Compound, Space group, Case, Method, Remark, Result, measured
antiperovskite Ti3InN, -, -, PET-OMAD-S (machine-learned potential), -, volume 14 Å³ per atom, -
Mo2Si3C5, R3m, -1.5% uniaxial strain along [0001], SevenNet-l3i5 (machine-learned potential), -, lowest optical phonon at the zone centre (negative if imaginary) 59.03 cm⁻¹, -
CdI2-type hafnium diselenide, -, -, PET-OMat-S+D3(BJ) (machine-learned potential), -, volume 24 Å³ per atom, -
tetragonal SiS2, I-42d, +0.8% biaxial strain in the (110) plane, LDA, -, volume 21 Å³ per atom, unstrained SiS2 (I-42d): volume 21.34 Å³/atom (diffraction)
Nb2PtNi, Cmmm, -, HSE06, -, volume 15 Å³ per atom, -
Sn3S2Se4, Cm, -, r²SCAN+D3(BJ), without LO-TO splitting, top optical phonon 308 cm⁻¹, -
Hg3ZnSe4, I-42m, -, r2SCAN, without LO-TO splitting, top optical phonon 201 cm⁻¹, -
FrInO2, I-42d, +2% uniaxial strain along [100], HSE06, -, theoretical band gap 3.0 eV, -